Calculated properties

compound, space group, system, theory, remark, result, measured
NaAu3ZrTe4, "Imm2, No. 44", -, SevenNet-l3i5 (machine-learned potential), -, enthalpy of formation -0.47 eV/atom, -
YCu2BiO2Se2, "Cmm2, No. 35", ordered variant in Cmm2, SevenNet-0 (machine-learned potential), -, "Voigt–Reuss–Hill shear modulus 24.67 GPa; polycrystalline Young's modulus (Hill) 66.69 GPa; highest zone-center phonon frequency of the computed cell 494.2 cm⁻¹; energy relative to the P4mm ordering 2.403 meV/atom; Poisson's ratio from the Hill-averaged bulk and shear moduli 0.351; speed of sound (longitudinal, polycrystalline) 3.802 km s⁻¹", -
Fe3GaCd2, "P4/mmm, No. 123", -, HSE, doubtful: it includes the strain energy of another functional's geometry, enthalpy of formation 0.19 eV/atom, -
V5RhGa2, P-4m2, -, DFT-LDA, -, volume 12.8 Å^3/atom, -
ordered HgGa0.5Al0.5Cl2, "Cm, No. 8", -, LMBJ, -, average electron effective mass 0.65 m_e, -
2H-barium nickel trioxide, "P6_3/mmc, No. 194", -, r²SCAN, -, volume 13.2 Å^3/atom, volume 13.20 Å³/atom (diffraction)
TaCo2Ni, "I-4m2, No. 119", "[100], [001] shear strain component = +3%", r²SCAN, -, nearest-neighbor distance averaged over all atoms 2.540 Å; shortest Ta–neighbor distance in the first coordination shell 2.545 Å; d_max from Ta to its first coordination shell 2.617 Å, -
V6C3N, R3, -, HSE, -, computed E_gap 0.00 eV, -
CsScCdF6, "P312, No. 149", -, r2SCANh, -, computed minimum direct band gap 6.952 eV, -
Mg3Y4Co2, "P2/m, No. 10", under uniaxial strain of +0.75% in the [100] direction, DFT-LDA, -, D(E) averaged from about 0.2 eV below to about 0.2 eV above EF 0.866 states/eV per atom, -
RbAuTeSe2, "C2/c, No. 15", cell parameters taken from CsAuTeSe2, r²SCAN, -, Debye temperature from elastic constants 88.27 K, -
Ba2LaTaO6, "R-3, No. 148", under uniaxial strain of +1.5% in the [1-100] direction, evGW0@r2SCAN, "doubtful: the cells may differ in a second way, such as a distortion that only some of them made, so their differences needn't come from the stated change", computed E_gap 5.36 eV, -
BaLaFeTaO6, "I-4, No. 82", -, r²SCAN, -, spin polarization near the Fermi level -100 %, -
Mg2NiPdO6, "R3, No. 146", -, RPA@r2SCAN, -, enthalpy of formation -1.57 eV/atom, -
Pd5Co2SiGe3, "P3m1, No. 156", cell parameters taken from Ni5Co2SiGe3, GGA-PBEsol, -, D(E) averaged from about 0.4 eV below to about 0.4 eV above EF 0.433 states/eV per atom, -
CuMoO4 (cupric molybdate), "Cmcm, No. 63", "[100] axis strained by +2.4%, remaining dimensions unchanged", HSE, -, magnetization M 0.17 μ_B/atom, -
zincblende gallium(III) antimonide, -, -1.6% biaxial strain parallel to (001), DFT-LDA, -, volume 27.7 Å^3/atom, -
Sc2Al3SiGe, "P-1, No. 2", "0% unlike-species pairs, P-1 ordering", r²SCAN, -, enthalpy of formation -0.54 eV/atom, -
C6H13ClN2, Cmc21, at 2 GPa, r2SCAN+D3(BJ), doubtful: two programs disagree under rVV10, b-axis length 9.972 Å, "C6H13ClN2 (Cmc21): a = 7.368, b = 10.076, c = 10.227 Å (295 K, diffraction, on the paper's own axes)"
MgTl2Se4, "P-42m, No. 111", -, PET-OMat-S (machine-learned potential), -, lowest ω_opt(Γ) (< 0 if imaginary) 38.94 cm⁻¹, -
Zr2RuGe2, "P4/mbm, No. 127", -, HSE, -, volume 17.3 Å^3/atom, -
Li3SbSSe3, "R3m, No. 160", -, r2SCAN0, -, computed minimum direct band gap 4.042 eV, -
C5H10N2Te2, C2/c, -, HSE06+D3, -, volume 11.0 Å^3/atom, -
LuCo, "R-3m, No. 166", -, GGA-PBEsol, -, D(E) averaged from about 0.2 eV below to about 0.2 eV above EF 1.022 states/eV per atom; average Fermi velocity 3.576 10⁵ m/s; spin polarization near the Fermi level -30.81 %; largest single-site spin moment (m_max) 0.648 Bohr magnetons; energy relative to the Cmcm phase 446.7 meV/atom, -
Lu4Pd5In, "P4/mmm, No. 123", -, HSE, -, volume 19.9 Å^3/atom, -
CsZn2I5, C2, -, HSE, -, computed minimum direct band gap 4.188 eV, -
C10H8As3O6Nb, "C2, No. 5", -, HSE06+D3, -, volume 14.2 Å^3/atom, -
BeFe2Si, "Fm-3m, No. 225", -, DFT-LDA, -, magnetization M 0.00 μ_B/atom, -
TiIn2AlO6, R3, +2% biaxial strain in the (0001) plane, r2SCAN-L, -, magnetization M 0.09 μ_B/atom, -
LaPt2Ga2, "P4/nmm, No. 129", -, GGA-PBEsol, -, enthalpy of formation -0.98 eV/atom, -
PbMg3SeTe3, Pmm2, -, GGA-PBEsol, -, volume 34.5 Å^3/atom, -
C34H42N6NiS4, "P-1, No. 2", P = 2 GPa, r2SCAN+rVV10, doubtful: the cell isn't fully relaxed, volume 8.7 Å^3/atom, "C34H42N6NiS4 (P-1) at ambient pressure: volume 10.96 Å³/atom (296 K, diffraction)"